DFT results

Lu2SCl4 (Pnna) by an estimate of Ce³⁺'s light (PBEsol ΔSCF and a learned potential's force constants, scaled to measurement) → estimated E$_{em}$ (Ce³⁺, 5d→4f) 3.11 eV
Zr$_{4}$Ta$_{4}$C$_{7}$ (R3m), spin polarization neglected by r²SCAN → theoretical density 10.21 g/cc, E$_{coh}$ 8.03 eV/atom, N(E$_{F}$) 0.244 per eV per atom
InSe (Pnnm), (100) surface by r2SCAN+rVV10 → E$_{surf}$ 0.56 J/m^2
Bi14GeTcAs8S12 (P3m1) by r2SCAN+rVV10 → G 25 GPa, modulus of elasticity 63 GPa